First-principles data

Crystal & Space group & Case & measured & Theory & Remark & Electronic permittivity \\
\hline
double perovskite Ba₂CoWO₆ & - & - & - & revPBE & - & 6.83 \\
ferroelectric LN & R3c, rhombohedral & - & electronic permittivity = 4.5 (single crystal, at 1060 nm, square of refractive index at 1.06 um) & r²SCAN & - & 4.88 \\
tetragonal BaNd₂CuO₅ & P4/mbm, tetragonal & r2SCAN+rVV10 optimized structure & - & HSE & on the structure from r²SCAN+rVV10 & 4.45 \\
chlorargyrite (silver(I) chloride) & - & r2SCAN+rVV10 optimized structure & electronic permittivity = 4 (square of refractive index) & r²SCAN & - & 4.60 \\
ZnMoO4 & P-1 & - & - & revPBE & - & 3.49 \\
diopside (calcium magnesium metasilicate) & C2/c, monoclinic & - & - & r²SCAN & - & 2.85 \\
orthorhombic yttrium orthoaluminate & - & - & electronic permittivity = 3.625 (orthorhombic distorted perovskite (Pbnm), single crystal, along b, 300 K, spectroscopic ellipsometry) & r²SCAN & - & 3.83 \\
perovskite neodymium scandate & - & - & - & HSEsol & - & 4.28 \\
cubic NaI (sodium iodide) & Fm-3m, cubic & r2SCAN+rVV10 optimized structure & electronic permittivity = 2.91 (rock-salt, square of optical refractive index) & HSE & on the structure from r²SCAN+rVV10 & 3.22 \\
gamma-copper iodide & - & r2SCAN-D4 optimized structure & electronic permittivity = 5.5 (zincblende) & r²SCAN & - & 5.74 \\
B1 barium sulphide & - & - & electronic permittivity = 4.64 (rock-salt) & HSE & - & 4.28 \\
tetragonal Ba₂TbNbO₆ & I4/m, tetragonal & - & - & BLYP & - & 4.70 \\
spinel cadmium chromium selenide & Fd-3m, cubic & at the r2SCAN geometry & electronic permittivity = 11.3 (spinel, 80 K) & HSE & on the structure from r²SCAN & 8.77 \\
Cr2O3 & R-3c & - & electronic permittivity = 6.5 (from n squared) & BLYP & - & 9.43 \\
BaTi5O11 & P21/c & - & - & revPBE & - & 5.75 \\
inverse perovskite lithium barium fluoride & - & r2SCAN+rVV10 optimized structure & - & r²SCAN & - & 2.52 \\
NaCl-type strontium selenide & - & - & electronic permittivity = 4.9 (rock-salt) & HSE06+D3 & - & 4.75 \\
cubic barium tin oxide & Pm-3m, cubic & at the r2SCAN geometry & electronic permittivity = 3.39 (single crystal, 298 K, melt-grown, ellipsometry) & r²SCAN with independent particles and HSE06's gap & - & 4.01 \\
olivine lithium magnesium phosphate & - & - & - & r²SCAN & - & 2.56 \\
CdCl2-type nickel(II) iodide & - & - & - & GGA-PBE & - & 7.78 \\
orthorhombic BaTi₄O₉ (barium tetratitanate) & Pmmn, orthorhombic & - & - & r²SCAN & - & 5.21 \\
pyrite FeS2 & Pa-3 & on the r2SCAN+rVV10 structure & electronic permittivity = 21.32 (infrared reflectivity oscillator fit) & r²SCAN & - & 15.1 \\
chalcopyrite silver thiogallate & - & - & electronic permittivity = 5.7 (chalcopyrite) & GGA-PBE & - & 7.28 \\
orthorhombic KVO₃ (potassium metavanadate) & Pbcm, orthorhombic & - & - & HSE & - & 2.89 \\
B1 rubidium chloride & - & r2SCAN+rVV10 optimized structure & electronic permittivity = 2.19 (rock-salt, square of optical refractive index) & GGA-PBEsol & on the structure from r²SCAN+rVV10 & 2.39 \\
rock-salt calcium sulphide & - & - & - & r²SCAN+D3 & - & 4.62 \\
orthorhombic Sr(N₃)₂ (strontium azide) & Fddd, orthorhombic & - & - & PBE+D3 & - & 2.95 \\
rhombohedral potassium iodate & R3m, rhombohedral & r2SCAN+rVV10 optimized structure & - & r²SCAN & - & 3.62 \\
hexagonal LiBa₄Ta₃O₁₂ & P6₃mc, hexagonal & - & - & r²SCANh & - & 4.15 \\
wurtzite aluminum nitride & - & at the r2SCAN geometry & electronic permittivity = 4.6 & HSE & on the structure from r²SCAN & 4.15 \\
scheelite-type barium tungstate & - & - & - & r²SCAN & - & 3.27 \\
calciotantite (CaTa₄O₁₁) & - & at the r2SCAN geometry & - & r²SCAN with independent particles and HSE06's gap & - & 4.34 \\